We ran PBEsol+D3 on Sb at the S position (SbS) in Al<sub>2</sub>CS in R3m, no. 160 (1/7 substitution) and found that its theoretical largest energy gap near the Fermi level is 0.957 eV and its theoretical HOMO-LUMO energy gap ΔE<sub>HL</sub> is 0.000 eV.
When Bi at the Se position (BiSe) in W<sub>2</sub>S<sub>3</sub>Se in Pmn2<sub>1</sub>, no. 31 (1/4 substitution) is calculated with PBE0, the theoretical largest energy gap near the Fermi level is 0.751 eV and the theoretical HOMO-LUMO energy gap ΔE<sub>HL</sub> is 0.000 eV.
We ran r2SCAN meta-GGA on a neutral S vacancy (VS) (site 1 of 5) in CdZn<sub>4</sub>S<sub>5</sub> in Cm, no. 8 (supercell size: 30 atoms) and found that its theoretical largest energy gap near the Fermi level is 2.305 eV and its theoretical HOMO-LUMO energy gap ΔE<sub>HL</sub> is 2.305 eV. Experimentally, CdZn4S5 (alloy, F-43m) has a band gap of 3.25 eV (film, 190 nm, optical absorption).
We ran revTPSS on 21R-silicon carbide in R3m, no. 160 and found that its theoretical largest energy gap near the Fermi level is 1.715 eV and its theoretical HOMO-LUMO energy gap ΔE<sub>HL</sub> is 1.715 eV. Measurements on it find a band gap of 2.86 eV (21R, exciton energy gap, at 4.2 or 6 K).